Q: What does r2SCAN+U give for mawbyite (PbFe₂(AsO₄)₂(OH)₂)?
A: The total magnetic moment per atom is 0.00 μ_B/atom.

Task: estimate the TASK result for Ba₂TiO₄ (barium orthotitanate) (I4/mmm, #139).
Answer: calculated Eg^dir − Eg (TASK) 0.21 eV

Task: estimate the r2SCAN result for hafnium titanium nitride (Hf₂TiN₃) (P6₃/mmc, #194).
Answer: density ρ 11.17 g/cm3, formation energy ΔEcp relative to the most competing phases 133 meV/atom, cohesive energy 7.09 eV per atom and total DOS at the Fermi energy 0.33 per eV per atom

Task: estimate the r2SCAN result for Fe1 Sb1 Te1 (P2₁/c, #14).
Answer: max. atomic moment 1.51 Bohr magnetons, saturation magnetisation μ_0M_s 0.00 T, Fermi-level spin polarization magnitude 0.00 % and energy change from FM to the most stable non-FM ordering -44 meV per magnetic atom

Q: What does r2SCAN give for magnesium aluminum oxide (MgAl₄O₇) (C2/c, #15)?
A: The incompressibility is 141 GPa.

Q: What does r2SCAN give for BaSO₄ (barium sulfate) (I4₁/amd, #141)?
A: The V/N is 14.4 Å³/atom.
When BaSO4 (Pnma) is measured, the volume is 14.44 Å³/atom (diffraction).

Task: estimate the r2SCAN result for a (101̄1) slab of Nd-Fe-Co compound Nd₂Fe₁₅Co₂ (R3̄m, #166).
Answer: surface energy per unit area 1.75 J m-2

Task: estimate the AFQMC on cohesion (against r2SCAN) result for lithium cadmium oxide (Li₄CdO₃) (Imm2, #44).
Answer: AFQMC correction to the cohesive energy 0.05 eV per atom

Task: estimate the r2SCAN result for a (131) slab of La-Ag-Au-Cd compound La₂AgAuCd (Cmmm, #65).
Answer: work function Φ 3.06 eV

Task: estimate the HSE06 result for Cl1 I2 Sc1 (C2/m, #12).
Answer: calculated min. direct gap 3.07 eV

Q: What does r2SCAN give for Mn2Ga (I4/mmm)?
A: The density ρ is 6.85 g/cm3, the formation energy ΔEcp relative to the most competing phases is 51 meV/atom, the cohesive energy is 3.24 eV per atom and the total DOS at the Fermi energy is 0.82 per eV per atom.

Q: What does r2SCAN give for a (211) slab of Th-Au-In compound ThAu₂In (Fm3̄m, #225)?
A: The surface energy per unit area is 1.04 J m-2.

Q: What does r2SCAN give for Y2Ir2Ge (C2/c)?
A: The total magnetic moment per atom is 0.00 μ_B/atom.

Q: What does the RPA on formation and cohesion (on r2SCAN's orbitals) give for ordered Ba₀.₇₅Sr₀.₂₅I₂ (I4/mmm, #139)?
A: The cohesive energy in the random-phase approximation is 3.41 eV per atom and the RPA formation energy is -2.05 eV per atom.

Task: estimate the r2SCAN+U result for magnesium vanadium oxide (MgV₄O₁₀) (P2₁, #4).
Answer: heat of formation -2.46 eV per atom

Q: What does r2SCANh give for Ca4ZnO5 (I4)?
A: The calculated min. direct gap is 4.84 eV, the density ρ is 3.91 g/cm3 and the formation energy ΔEcp relative to the most competing phases is 63 meV/atom.